| Compound | Symmetry | Case | Method | Result | experimental value |
|---|---|---|---|---|---|
| AsB$_{3}$P$_{2}$ | I$\bar{4}$m2 | +1% uniaxial strain along [100] | r²SCAN+D3(BJ) | volume 12 Å³ per atom | - |
| GaAlN2 | R-3m | -2% biaxial strain in the (0001) plane | PBEsol | lowest optical phonon at the zone centre (negative if imaginary) 209.0 cm⁻¹; mean electronic relative permittivity 6.121; long-wavelength refractive index (mean over directions) 2.474; birefringence (extraordinary less ordinary index) 0.054 | Al0.5Ga0.5N (alloy, P63mc): electronic permittivity 4.4 (film, in the basal plane, infrared ellipsometry) |